DFT results

Formula; Symmetry; System; Functional; Remark; Result; observed
HfS2 (hafnium sulfide); -; two-dimensional structure; LAK; -; IP 6.96 eV; -
Na2PdAgF6 (sodium palladium silver fluoride); Fm-3m; -; GGA-PBEsol; -; density of states within about 0.2 eV of the Fermi energy 0.356 states/eV per atom; -
ordered Mg0.5Zn0.5Te; P3m1; -; GGA-PBEsol; -; volume 30.6 Å^3/atom; -
WRuN (tungsten ruthenium nitride); I-4m2; -; MACE-MPA-0 (machine-learned potential); -; E_form 0.04 eV atom⁻¹; -
Zr3CN; R-3; [0001] axis strained uniaxially by -1.6%; GGA-PBE; -; theoretical energy band gap 0.00 eV; -
ordered Cd0.25Zn0.75O; Cm; biaxial ε_∥ = -2%, (100) plane; GGA-PBEsol; -; "cell parameter a 22.66 Å; b-axis lattice constant 3.236 Å; unit-cell parameter c 5.681 Å; density ρ 6.131 g/cc; mean nearest-neighbour distance 1.983 Å; distance from cadmium to the closest atom in its first coordination shell 2.145 Å"; -
Ge3C; P-4m2; -; PET-MAD-S 1.6 (machine-learned potential); -; volume 16.9 Å^3/atom; -
SnZrSe4; I-4; +3% biaxial strain in the (001) plane; HSE06@PBE; -; theoretical energy band gap 1.95 eV; -
PbZnCdGeO6; R3; constrained to the CdZnSnGeO6 lattice; GGA-PBE; doubtful; m_h* (harmonic average over directions) 1.843 m₀; -
ZnSiO3; Imm2; started as Imm2; r²SCAN; -; volume 8.7 Å^3/atom; ZnSiO3 (C2/c): volume = 11.05 Å³/atom (diffraction)
ordered Mg0.25Zn0.75S; P3m1; [0001] axis strained uniaxially by -2.4%; HSE06@PBE; -; theoretical minimum direct band gap 3.595 eV; Mg0.25Zn0.75S (alloy, P63mc): band gap = 3.95 eV (film, 300 K, optical transmission)
Ta3W2C5 (tantalum tungsten carbide); R-3m; biaxial ε_∥ = +1.5%, (0001) plane; GGA-PBEsol; -; volume 10.9 Å^3/atom; -
AsSbSTe2; -; two-dimensional structure; GGA-PBEsol; doubtful; IP 5.76 eV; -
PtPdNi2Si4; Pm; +1.6% biaxial strain in the (010) plane; MACE-MPA-0 (machine-learned potential); -; volume 13.7 Å^3/atom; -
CuO (copper oxide); P4_2/mmc; [110] axis strained by +2%, remaining dimensions unchanged; PET-MAD-S 1.6 (machine-learned potential); without LO-TO splitting; highest Γ-point phonon frequency 537 cm⁻¹; unstrained CuO (monoclinic (tenorite), C2/c): highest zone-centre phonon = 625 cm⁻¹ (powder, 300 K, Raman spectroscopy)
ordered Ba0.5Ca0.5Ti0.5Zr0.5O3; F-43m; -; rigid-ion Morse (force field); -; volume 13.2 Å^3/atom; -
NbTaAlYO8; P2; -; MACE-MPA-0 (machine-learned potential); -; lowest zone-centre optic mode frequency (negative when imaginary) 68.00 cm⁻¹; -
NiAu7 intermetallic; Fm-3m; -; EAM (force field); -; bulk elastic modulus 169 GPa; -
BaPbHf2O6 (barium lead hafnium oxide); Pmm2; -; MACE-MPA-0 (machine-learned potential); -; "Hill shear modulus 79.13 GPa; VRH-averaged elastic modulus E 202.4 GPa; Voigt-Reuss-Hill Poisson ratio ν_VRH 0.279; v_L (polycrystal) 5.366 km s⁻¹; transverse sound velocity v_t of the polycrystalline aggregate 2.970 km s⁻¹; θ_D from the mean sound velocity 401.6 K"; -
IrRh2Co9; P-62m; +1.5% biaxial strain in the (0001) plane; GGA-PBE; -; "cell parameter a 4.569 Å; unit-cell parameter c 8.117 Å; density ρ 10.51 g/cc; mean nearest-neighbour distance 2.502 Å; distance from rhodium to the closest atom in its first coordination shell 2.609 Å; maximum first-shell Rh–neighbour separation r_max 2.638 Å"; -
K5PS4Cl2; Amm2; constrained to the Ag5PS4Cl2 lattice; PBE0@PBE; -; theoretical minimum direct band gap 4.294 eV; -
CsSb2Se4; P-1; +3% biaxial strain in the (001) plane; HSEsol; -; theoretical minimum direct band gap 1.797 eV; -
WSe3 (tungsten selenide); P-42_1m; -; r²SCAN; doubtful: it includes the strain energy of another functional's geometry; energy per atom referenced to the P4/ncc structure 345.3 meV atom⁻¹; -
ordered SrHf0.5Ti0.5O3; P4/mmm; pressurized to 15 GPa; GGA-PBE; -; "cell parameter a 5.562 Å; unit-cell parameter c 3.964 Å; density ρ 6.737 g/cc; mean nearest-neighbour distance 2.106 Å; distance from hafnium to the closest atom in its first coordination shell 1.982 Å; maximum first-shell Hf–neighbour separation r_max 2.024 Å"; -
Si2GeN4; P1; -; GGA-PBEsol; without LO-TO splitting; highest Γ-point phonon frequency 999 cm⁻¹; -
Ba3ZrTi2O9 (barium zirconium titanium oxide); Pmm2; pressurized to 2.5 GPa; rigid-ion Morse (force field); doubtful; volume 13.3 Å^3/atom; -
V5HfCN5; P3m1; biaxial ε_∥ = -3.6%, (0001) plane; RPBE; -; "density of states within about 0.4 eV of the Fermi energy 0.544 states/eV per atom; strain energy E_s 40.89 meV atom⁻¹; average in-plane stress (tensile positive) -20.29 GPa"; -
TaGaP; P-62m; -; GGA-PBEsol; -; volume 15.4 Å^3/atom; -
CuLaAsCl; R3m; -; revPBE; -; effective mass of electrons 1.32 m₀; -
NaFeO2 (sodium iron oxide); C2/m; biaxial ε_∥ = +2.4%, (100) plane; GGA-PBE; -; "maximum spin magnetic moment on a single atom 3.842 Bohr magnetons; strain energy E_s 6.824 meV atom⁻¹; average in-plane stress (tensile positive) 4.482 GPa"; unstrained NaFeO2 (β, Pna21): ordered moment = 4.2 μB (for Fe, 290 K)
CoNiW2O8 (cobalt nickel tungsten oxide); C2/m; -; PBE+U; -; volume 13.1 Å^3/atom; -
WMnFe4 intermetallic; P6_3mc; -; SevenNet-0 (machine-learned potential); -; volume 11.8 Å^3/atom; -